DFT (PBE) predicts that CaTiFe4 (F-43m) (remark: doubtful) has a net spin moment of 0.9 μ_B/atom.
optB88-vdW predicts that Mo₂Ti₂CN₃ (No. 156) (remark: doubtful) has a net spin moment of 0.1 μ_B/atom.
DFT (PBEsol) predicts that V₂MgO₄ (No. 141) has a net spin moment of 0.0 μ_B/atom.
DFT-LDA predicts that ZnCuCe (No. 44) has a net spin moment of 0.2 μ_B/atom.
DFT (PBEsol) predicts that MnMgO₃ (No. 221) has a net spin moment of 0.6 μ_B/atom.
DFT (r2SCAN) predicts that Fe₂Sr₃O₅ (No. 71) (+1% equibiaxial strain in (001)) (remark: doubtful) has a net spin moment of 0.7 μ_B/atom.
rev-vdW-DF2 gives MoReTe₄ (No. 187) a net spin moment of 0.1 μ_B/atom.
DFT (r2SCAN) predicts that Mn5Ni4Zn3O16 (P-4m2) has a net spin moment of 0.9 μ_B/atom.
DFT (PBE) predicts that MnCdSe₂ (No. 166) (uniaxial strain ε = +1.5% along [0001]) has a net spin moment of 0.0 μ_B/atom.
DFT (PBEsol) gives CsCl-type CoSi (Pm-3m) a net spin moment of 0.2 μ_B/atom.
DFT (PBE) gives Ni₂CoTa₃C (No. 227) a net spin moment of 0.0 μ_B/atom.
DFT (r2SCAN) gives Co₃Mn₄LaO₁₂ (No. 204) a net spin moment of 1.1 μ_B/atom.
DFT (PBE) predicts that Bi₃VLa (No. 57) has a net spin moment of 0.0 μ_B/atom.
DFT (PBE) predicts that CrAuTe₂ (No. 164) (-2% equibiaxial strain in (112̄0)) has a net spin moment of 0.8 μ_B/atom.
DFT-LDA predicts that NiPt (R-3m) (+2.4% uniaxial strain along [0001], other dimensions held) has a net spin moment of 0.5 μ_B/atom. When unstrained Ni0.5Pt0.5 (alloy, Fm-3m) is measured, the saturation moment per atom is 0.22 μB (average moment per atom).
PBEsol+U predicts that NbVO₄ (No. 4) has a net spin moment of 0.3 μ_B/atom.
LAK predicts that Pb2AsVO6 (Pmm2) (on the lattice of Pb2AsTaO6) has a net spin moment of 0.0 μ_B/atom.
DFT (r2SCAN) gives MoNi (No. 221) (cell parameters taken from NiFe) a net spin moment of 0.0 μ_B/atom.
DFT-LDA gives a 2D sheet of ZrVSe₄ (biaxial strain ε_∥ = +2.4%) a net spin moment of 0.2 μ_B/atom.
DFT-LDA gives RuCo (Cmmm) a net spin moment of 1.1 μ_B/atom.
DFT (PBE) predicts that Co₇W (No. 25) (cell parameters taken from FeCo₇) has a net spin moment of 1.0 μ_B/atom.
DFT-LDA predicts that Li4MoFe3P4 (Amm2) (-3% biaxial strain in the (100) plane) has a net spin moment of 0.2 μ_B/atom.
LDA (VWN) predicts that vanadium dibromide (No. 164) (cell parameters taken from VI₂) has a net spin moment of 1.0 μ_B/atom.
DFT (PBE) predicts that MnCuO₂ (No. 2) (uniaxial strain ε = +3% along [001]) has a net spin moment of 0.0 μ_B/atom.